Experiment gives LuPd3B (Pm-3m) a volume of 13.68 Å³/atom (diffraction). LuPd3B in Pm-3m was studied in DFT (r2SCAN), where its cell volume per atom equals 15 A^3/atom.
Mn3Cu5 in P2/m was studied in hybrid DFT (HSE06), where its computed bandgap energy equals 0.0 eV.